crystal & symmetry & system & measured & theory & result \\
\hline
GePb3C3Sn & P3m1 & - & - & rev-vdW-DF2 & density of electronic states g(E) within roughly 0.2 eV on either side of the Fermi level 0.208 states/eV per atom \\
manganese phosphorus trisulfide (MnPS$_{3}$) & C2/m & +2% biaxial strain in the (001) plane, other dimensions held & unstrained MnPS3 (monoclinic layered, antiferromagnetic, C2/m): ordered moment 4.43 μB (for Mn, neutron powder diffraction) & LDA & largest on-site spin moment 3.903 Bohr magnetons; energy difference ΔE with respect to the unstrained lattice 5.958 meV per atom; average in-plane stress (tensile positive) 2.833 GPa \\
RuNbO4 & Cmmm & +0.8% biaxial strain in the (100) plane & - & PBEsol & a 6.460 angstrom; b 6.643 angstrom; lattice parameter c 3.107 angstrom; crystal density 6.426 g/cc; average nearest-neighbor distance 1.999 angstrom; d$_{min}$(Ru–first shell) 1.989 angstrom \\
Co3NiSi4 & R3 & - & - & PBE & atomic volume 11.0 Å³ per atom \\
AgTlTe & Pnma & - & - & PBEsol & Debye temperature Θ$_{D}$ from the average sound velocity 129.3 K \\
tetragonal InGaAl2N4 & P-42m & uniaxially strained by +1.6% along [001], zero transverse strain & - & HSE06@PBE & computed direct gap E$_{g}$,dir 2.989 eV \\
Ti2ZrMoSi4 & Pmm2 & - & - & PBE & computed E$_{g}$ 0.00 eV \\
Ga4PAs3 & P3m1 & at 3 GPa & Ga4PAs3 (alloy, F-43m): band gap 1.72 eV (film, photoluminescence) & HSE06@PBE & computed direct gap E$_{g}$,dir 1.429 eV \\
monoclinic AlCl3 & C2/m & (001) biaxial strain, ε = -0.75% & - & PBE+D3(BJ) & energy difference ΔE with respect to the unstrained lattice 0.768 meV per atom; average in-plane stress (tensile positive) -0.731 GPa \\
chromium sesquisulfide (Cr$_{2}$S$_{3}$) & R$\bar{3}$ & - & ordered moment 1.36 μB (β, for Cr, 4.2 K, Cr II site) & PBEsol & largest on-site spin moment 2.356 Bohr magnetons \\
TiSiC2 & R3m & - & - & PET-OMat-S (machine-learned potential) & C44 30.06 GPa; ν (Hill average) 0.329; polycrystalline longitudinal sound velocity 8.658 km/s; shear sound speed (polycrystalline) 4.375 km/s; Debye temperature Θ$_{D}$ from the average sound velocity 639.0 K \\
ordered TaGa$_{0.5}$Al$_{0.5}$ & Pmmm & - & - & PBEsol & largest Al–ligand distance in the first coordination shell 2.862 angstrom \\